Computed values

Pb31TcSe32 (space group I4/mmm) by r2SCAN+rVV10 => highest magnetic moment on any atom 3.63 μ_B, magnetization 0.00 T, E(lowest non-FM order) − E(FM) -19 meV per magnetic atom
Mn<sub>3</sub>Al<sub>2</sub>Ge (space group Cmmm, no. 65) by r²SCAN => highest magnetic moment on any atom 3.24 μ_B, magnetization 0.00 T, magnitude of the spin polarization at the Fermi level 0.00 %, E(lowest non-FM order) − E(FM) -74 meV per magnetic atom
Co<sub>4</sub>Ni<sub>5</sub> (space group I4/mmm, no. 139) by r²SCAN => highest magnetic moment on any atom 1.98 μ_B, magnetization 1.33 T, magnitude of the spin polarization at the Fermi level 73 %, E(lowest non-FM order) − E(FM) 84 meV per magnetic atom
Ba3Mn2RuO9 (space group R3m) by r²SCAN => highest magnetic moment on any atom 2.40 μ_B, magnetization 0.00 T
MnP<sub>4</sub>O<sub>11</sub> (space group P-1, no. 2) by r2SCAN+U (remark: the magnetic order is undecided) => highest magnetic moment on any atom 4.27 μ_B, magnetization 0.00 T, E(lowest non-FM order) − E(FM) 0.0 meV per magnetic atom
Ba<sub>2</sub>Ni<sub>2</sub>Si (space group R-3m, no. 166) by r²SCAN => highest magnetic moment on any atom 0.08 μ_B, magnetization 0.00 T, magnitude of the spin polarization at the Fermi level 0.00 %
Mg<sub>31</sub>ReC<sub>48</sub> (space group Cm, no. 8) by r²SCAN (remark: the magnetic order is undecided) => highest magnetic moment on any atom 0.48 μ_B, magnetization 0.01 T, E(lowest non-FM order) − E(FM) 0.0 meV per magnetic atom
ZnNiPt<sub>2</sub>O<sub>6</sub> (space group R3, no. 146) by r²SCAN (remark: the magnetic order is undecided) => highest magnetic moment on any atom 1.59 μ_B, magnetization 0.22 T, E(lowest non-FM order) − E(FM) 0.0 meV per magnetic atom
CuSi23O48 (space group C2) by r2SCAN0 (remark: the magnetic order is undecided) => highest magnetic moment on any atom 1.21 μ_B, magnetization 0.04 T
Ca<sub>4</sub>IrO<sub>6</sub> (space group R-3c, no. 167) by r²SCAN (remark: the magnetic order is undecided) => highest magnetic moment on any atom 0.46 μ_B, magnetization 0.08 T, E(lowest non-FM order) − E(FM) 4 meV per magnetic atom [expt.: ordered moment = 0.42 μB (for Ir, taking the moments' arrangement from a calculation, at 4 K, by neutron diffraction, on a powder)]
Sc<sub>2</sub>VTe<sub>4</sub> (space group C2/m, no. 12) by r²SCAN => highest magnetic moment on any atom 2.50 μ_B, magnetization 0.00 T, E(lowest non-FM order) − E(FM) -23 meV per magnetic atom
La<sub>16</sub>CuSi<sub>11</sub> (space group P-4, no. 81) by r²SCAN (remark: the magnetic order is undecided) => highest magnetic moment on any atom 0.10 μ_B, magnetization 0.02 T
Mn<sub>2</sub>Pd<sub>5</sub>Cu (space group I4/mmm, no. 139) by r²SCAN => highest magnetic moment on any atom 4.14 μ_B, magnetization 0.93 T, magnitude of the spin polarization at the Fermi level 31 %, E(lowest non-FM order) − E(FM) 8 meV per magnetic atom
Ni<sub>6</sub>Pt<sub>5</sub> (space group P1, no. 1) by r²SCAN => highest magnetic moment on any atom 0.99 μ_B, magnetization 0.57 T, magnitude of the spin polarization at the Fermi level 57 %, E(lowest non-FM order) − E(FM) 50 meV per magnetic atom
Sc<sub>4</sub>CoNi<sub>2</sub> (space group R-3m, no. 166) by r²SCAN => highest magnetic moment on any atom 0.98 μ_B, magnetization 0.00 T, magnitude of the spin polarization at the Fermi level 0.00 %, E(lowest non-FM order) − E(FM) -5 meV per magnetic atom
inverse spinel NiFe<sub>2</sub>O<sub>4</sub> (space group Imma, no. 74) by r2SCAN+rVV10 => highest magnetic moment on any atom 3.81 μ_B, magnetization 0.33 T, E(lowest non-FM order) − E(FM) -307 meV per magnetic atom [expt.: NiFe2O4 (Fd-3m): ordered moment = 4.73 μB (for Fe, octahedral site, neutron diffraction), saturation magnetisation = 0.33 T (298 K)]
Ga14AlTiO24 (space group P1, triclinic) by r²SCAN (remark: the magnetic order is undecided) => highest magnetic moment on any atom 0.67 μ_B, magnetization 0.03 T, E(lowest non-FM order) − E(FM) 0.0 meV per magnetic atom
Sc4In3Ga (space group P4/mmm) by r²SCAN (remark: the magnetic order is undecided) => highest magnetic moment on any atom 0.41 μ_B, magnetization 0.00 T, magnitude of the spin polarization at the Fermi level 0.00 %, E(lowest non-FM order) − E(FM) -4 meV per magnetic atom
CuNb<sub>10</sub>N<sub>12</sub> (space group P-31m, no. 162) by r²SCAN (remark: the magnetic order is undecided) => highest magnetic moment on any atom 0.20 μ_B, magnetization 0.07 T, magnitude of the spin polarization at the Fermi level 2 %, E(lowest non-FM order) − E(FM) 1.6 meV per magnetic atom
Ba2MgCu2 (space group Immm) by r²SCAN => highest magnetic moment on any atom 0.03 μ_B, magnetization 0.02 T, magnitude of the spin polarization at the Fermi level 13 %, E(lowest non-FM order) − E(FM) 4 meV per magnetic atom
NaCuMnSe<sub>2</sub> (space group P3m1, no. 156) by r2SCAN+rVV10 => highest magnetic moment on any atom 4.12 μ_B, magnetization 0.00 T, E(lowest non-FM order) − E(FM) -98 meV per magnetic atom
Ba<sub>12</sub>Ru<sub>3</sub>MoO<sub>28</sub> (space group P1, no. 1) by r²SCAN (remark: the magnetic order is undecided) => highest magnetic moment on any atom 0.83 μ_B, magnetization 0.03 T, E(lowest non-FM order) − E(FM) 2 meV per magnetic atom
Ag3V4O12 (space group P2/c) by r2SCAN+U (remark: the magnetic order is undecided) => highest magnetic moment on any atom 0.45 μ_B, magnetization 0.04 T, E(lowest non-FM order) − E(FM) -1 meV per magnetic atom
LaNbSi (space group P4/nmm, no. 129) by r²SCAN => highest magnetic moment on any atom 0.11 μ_B, magnetization 0.00 T, magnitude of the spin polarization at the Fermi level 0.00 %, E(lowest non-FM order) − E(FM) -7 meV per magnetic atom
CdMn<sub>16</sub>Cr<sub>7</sub>O<sub>32</sub> (space group P1, no. 1) by HSE (remark: the magnetic order is undecided) => highest magnetic moment on any atom 4.07 μ_B, magnetization 0.08 T, E(lowest non-FM order) − E(FM) -38 meV per magnetic atom
Ti<sub>3</sub>Mn<sub>2</sub>Au (space group P-3m1, no. 164) by r²SCAN => highest magnetic moment on any atom 3.20 μ_B, magnetization 0.30 T, magnitude of the spin polarization at the Fermi level 34 %, E(lowest non-FM order) − E(FM) 118 meV per magnetic atom
Gd<sub>2</sub>Ru<sub>3</sub>Al (space group P6<sub>3</sub>/mmc, no. 194) by r²SCAN => highest magnetic moment on any atom 7.26 μ_B, magnetization 1.31 T, magnitude of the spin polarization at the Fermi level 8 %, E(lowest non-FM order) − E(FM) -56 meV per magnetic atom
Co<sub>2</sub>Mn<sub>3</sub>O<sub>8</sub> (space group Pmn2<sub>1</sub>, no. 31) by r²SCAN => highest magnetic moment on any atom 2.49 μ_B, magnetization 0.27 T, E(lowest non-FM order) − E(FM) -93 meV per magnetic atom
CeAgSn (space group P6<sub>3</sub>mc, no. 186) by r²SCAN => highest magnetic moment on any atom 1.06 μ_B, magnetization 0.00 T, magnitude of the spin polarization at the Fermi level 0.00 %, E(lowest non-FM order) − E(FM) -7 meV per magnetic atom
VO(SO4) (space group P4/nmm) by HSE (remark: the magnetic order is undecided) => highest magnetic moment on any atom 0.70 μ_B, magnetization 0.14 T, E(lowest non-FM order) − E(FM) 0.0 meV per magnetic atom
anti-Th3P4-type La<sub>4</sub>Bi<sub>3</sub> by r2SCAN+rVV10 => highest magnetic moment on any atom 0.28 μ_B, magnetization 0.13 T, magnitude of the spin polarization at the Fermi level 13 %, E(lowest non-FM order) − E(FM) 11 meV per magnetic atom
MgNi<sub>2</sub>Pt<sub>9</sub> (space group P4/mmm, no. 123) by r²SCAN => highest magnetic moment on any atom 1.03 μ_B, magnetization 0.00 T, magnitude of the spin polarization at the Fermi level 0.00 %, E(lowest non-FM order) − E(FM) -14 meV per magnetic atom